{"formula": "BaFBr", "sg": "#129", "case": "lattice fixed to that of SrFBr", "xc": "LDA", "calculated E_gap [eV]": 4.2, "experiment": "unstrained BaFBr (P4/nmm): band gap = 8.3 eV (excitation spectrum threshold)"}